DFT results

* Cs3TeO4F (space group P-43m), -1.5% biaxial strain in the (111) plane: r²SCAN (remark: without LO-TO splitting) top optical phonon 797 cm⁻¹
* B2 iron monosilicide, +1% biaxial strain in the (001) plane: HSE (remark: without LO-TO splitting) top optical phonon 313 cm⁻¹ [experimental value: unstrained FeSi (cubic, P213): highest zone-centre phonon = 466 cm⁻¹ (single crystal, 20 K, infrared reflectivity with Kramers-Kronig analysis)]